First-principles data

[TASK] TiRuFeGe (F-43m, cubic): theoretical band gap = 0.31 eV
[HISS+SOC] TiMnSb (P4/nmm, tetragonal): theoretical band gap = 0.00 eV
[HSEsol] CoAs2 (P2_1/c, monoclinic): theoretical band gap = 0.26 eV; vs experimental value: band gap 0.35 eV (thermal gap, approximate)
[optPBE-vdW] Ta2Nb2NiPd (P4mm, tetragonal): theoretical band gap = 0.00 eV
[DFT (PBEsol)] Si2GeSn (R3m), at 4 GPa: theoretical band gap = 0.00 eV
[HSE06 hybrid DFT] Ba2MgSeO6 (Fm-3m, cubic): theoretical band gap = 2.89 eV
[r²SCANh] GaAlO3 (P21/m): theoretical band gap = 5.10 eV; vs experimental value: GaAlO3 (alloy, R-3c): band gap 6.45 eV (film, XPS energy-loss onset)
[HISS] MgAlGaSnAs4 (I-4, tetragonal): theoretical band gap = 1.98 eV
[HSE06 hybrid DFT] GaAl2B2N5 (Imm2), at 8 GPa: theoretical band gap = 4.00 eV
[HSE06 hybrid DFT] GdCoGe3 (Fmm2): theoretical band gap = 0.00 eV
[HISS+SOC] Ti4STe7 (P3m1, trigonal): theoretical band gap = 0.37 eV
[DFT (PBEsol)] Sn4SSe2Te (P2/m, monoclinic), with the lattice vectors of Pb4SSe2Te: theoretical band gap = 0.00 eV
[r2SCAN meta-GGA] ScAl3N4 (Pm, monoclinic), under biaxial strain of +3% in the (100) plane: theoretical band gap = 3.71 eV
[HSE06 hybrid DFT] SiSb2Te4 (R-3m, rhombohedral): theoretical band gap = 0.40 eV
[WC] Li2BaCaSb2 (P-3m1), on the lattice of Li2BaCaAs2 (remark: doubtful: the gap is so narrow that the bands may be crossed or inverted): theoretical band gap = 0.06 eV
[WC] In2CO (R-3m, rhombohedral): theoretical band gap = 0.00 eV
[HSE06 hybrid DFT] MgBe2P2 (P-3m1, trigonal): theoretical band gap = 1.30 eV
[MVS] Zr3PbO8 (P-43m, cubic): theoretical band gap = 3.53 eV
[HSE06 hybrid DFT] MgY3C (Pm-3m, cubic), ε_[110] = +1%, uniaxial: theoretical band gap = 0.00 eV
[PBEsol+U] ZnV2O6 (Amm2), at 8 GPa: theoretical band gap = 2.28 eV; vs experimental value: ZnV2O6 (C2/m) at ambient pressure: band gap 2.09 eV (powder, diffuse reflectance)
[optB86b-vdW] HfGe2 (Cmcm, orthorhombic), ε_[001] = -2%, uniaxial: theoretical band gap = 0.00 eV; vs experimental value: unstrained HfGe2 (Cmcm): band gap 0 eV (a metal, no gap)
[HSE06 hybrid DFT] HfSnO4 (Cmmm), at 6 GPa: theoretical band gap = 4.38 eV
[LAK] TaV2C (Cmcm, orthorhombic): theoretical band gap = 0.00 eV
[DFT (PBEsol)] Zn4SSe3 (R3m, rhombohedral): theoretical band gap = 1.29 eV
[HSE06 hybrid DFT] LiMoOsAl (F-43m), +2.4% biaxial strain in the (001) plane, other dimensions held: theoretical band gap = 0.00 eV
[HSE06 hybrid DFT] Mg2CdZnSe4 (R3m, rhombohedral): theoretical band gap = 1.10 eV
[r2SCAN meta-GGA] Fe3PtNi2 (Cmmm, orthorhombic): theoretical band gap = 0.00 eV
[QSGW] GaTaO4 (Cmmm, orthorhombic), ε_[100] = +1%, uniaxial: theoretical band gap = 4.65 eV; vs experimental value: unstrained GaTaO4 (P2/c): band gap 4.61 eV (powder, diffuse reflectance)
[HSE06 hybrid DFT] ScInN2 (Pmn21): theoretical band gap = 2.53 eV
[HISS] LaNi3Cu2 (P6/mmm, hexagonal), under biaxial strain of +2.4% in the (0001) plane: theoretical band gap = 0.00 eV; vs experimental value: unstrained LaNi3Cu2 (Haucke compound, P6/mmm): band gap 0 eV (a metal, no gap)
[HISS] InGa2BN4 (Pm, monoclinic): theoretical band gap = 3.14 eV
[HSE06 hybrid DFT] HgSb2Se2Cl2 (C2/m), +0.8% biaxial strain in the (001) plane: theoretical band gap = 1.30 eV